compound  space group  system  method  remark  result  observed
Hf6NO  P-3  (0001)-plane biaxial strain: +2%  GGA-PBEsol  -  density of states N(E) averaged over approximately EF ± 0.4 eV 0.572 states/eV per atom; elastic strain energy 11.95 meV atom⁻¹; average in-plane normal stress (+ tensile, − compressive) 5.466 GPa  -
Pr-Ni compound PrNi5  P6/mmm  (0001) plane strained biaxially by +2.4%, remaining dimensions unchanged  GGA-PBEsol  -  average in-plane normal stress (+ tensile, − compressive) 5.957 GPa  -
chromium boride (CrB3)  R-3m  -  PET-OMat-S (machine-learned potential)  -  heat of formation -0.27 eV per atom  -
silica  P6_222  +1.2% uniaxial strain parallel to [0001]  HSE  -  volume 13.7 Å³/atom  unstrained SiO2 (P6222): volume = 13.23 Å³/atom (diffraction)
zirconium platinum germanide (ZrPtGe2)  P4/nmm  -  MACE-MPA-0 (machine-learned potential)  -  bulk modulus 137 GPa  -
LiGe2P3  Cc  -  PBEsol+D3(BJ)  doubtful: it includes the strain energy of another functional's geometry  energy relative to the ordered Imm2 structure -7.250 meV atom⁻¹  -
ordered SnCdSe1.5Te0.5  C2/m  pressure: 1 GPa  SOGGA  -  volume 24.6 Å³/atom  -
rocksaline MgWN2  -  -  MN12-L  -  hole effective mass mh* harmonically averaged over directions 0.382 mₑ  -
BaCaMn4As4  Pm  +2% biaxial strain in the (001) plane  BEEF-vdW  -  magnetization M 0.03 μB/atom  -
Ca2CN2H2  P-3m1  -  RPA@r²SCAN  -  heat of formation -0.78 eV per atom  -
CaCoAuSi2  I-4m2  -  SevenNet-0 (machine-learned potential)  -  volume 17.0 Å³/atom  -
Mn-Fe-Pt compound Mn5Fe2Pt3  P4/mmm  -  WC  doubtful: it includes the strain energy of another functional's geometry  heat of formation -0.10 eV per atom  -